Calculated properties

With WC, we obtain for monoclinic InSrClBr₂ (P2₁/m, monoclinic) (-2.4% biaxial strain in the (001) plane) a computed band gap E_g of 2.8 eV. With DFT-HSE06, we obtain for tetragonal AlRu (P4mm, tetragonal) (on the lattice of AgAl) a computed band gap E_g of 0.0 eV. As measured, unstrained AlRu (Pm-3m) has a band gap of 0 eV (metallic, no gap). Calculations on tetragonal Ga₅P₄As (I4̄m2, tetragonal) with DD-r2SCANH yield a computed band gap E_g of 2.3 eV. Experimentally, GaP0.8As0.2 (alloy, F-43m) has a band gap of 2.06 eV (polycrystal, indirect, photovoltaic and luminescence). Calculations on AgPS (Pnma) (-2.4% biaxial strain in the (001) plane) with DFT-HSE06 yield a computed band gap E_g of 0.9 eV.